| compound | space group | system | theory | remark | result | observed |
|---|---|---|---|---|---|---|
| CuMnSb | I-4m2, no. 119 | (001) in-plane biaxial strain of -1% | DFT-PBEsol | - | density of states within about 0.4 eV of the Fermi level 0.334 states/eV per atom; largest spin moment on one atom 4.186 μB | unstrained CuMnSb (cubic half-Heusler, F-43m): ordered moment = 3.95 μB (for Mn) |
| W6AlSiC4 | P-6m2, no. 187 | -1% uniaxial deformation along [1-100] | DFT-PBE | - | density of states within about 0.4 eV of the Fermi level 0.610 states/eV per atom | - |
| ZrFe6Si6 | Cmmm, no. 65 | +0.75% uniaxial deformation along [1-100] | DFT-r2SCAN | - | density of states within about 0.4 eV of the Fermi level 0.651 states/eV per atom; largest spin moment on one atom 2.020 μB | - |
| NbReS2Te2 | Pmn2_1, no. 31 | +2.4% biaxial (001) strain at constant perpendicular cell length | DFT (LDA) | - | density of states within about 0.4 eV of the Fermi level 0.466 states/eV per atom; energy relative to the unstrained cell 15.65 meV/atom; mean in-plane stress, positive in tension 4.749 GPa | - |
| ScFe6Ge6 | P6/mmm, no. 191 | spin-restricted | DFT-PBE | doubtful | density of states within about 0.4 eV of the Fermi level 1.403 states/eV per atom | - |
| WMoS3O | Imma, no. 74 | - | DFT-PBEsol | - | density of states within about 0.4 eV of the Fermi level 0.586 states/eV per atom | - |
| Ti2MgS4 | Fd-3m, no. 227 | pressurized to 9 GPa | DFT-PBEsol | - | density of states within about 0.4 eV of the Fermi level 0.632 states/eV per atom | - |
| Sc2Nb2AuAg | P1, no. 1 | Cm-ordered | DFT-r2SCAN | - | density of states within about 0.4 eV of the Fermi level 0.721 states/eV per atom | - |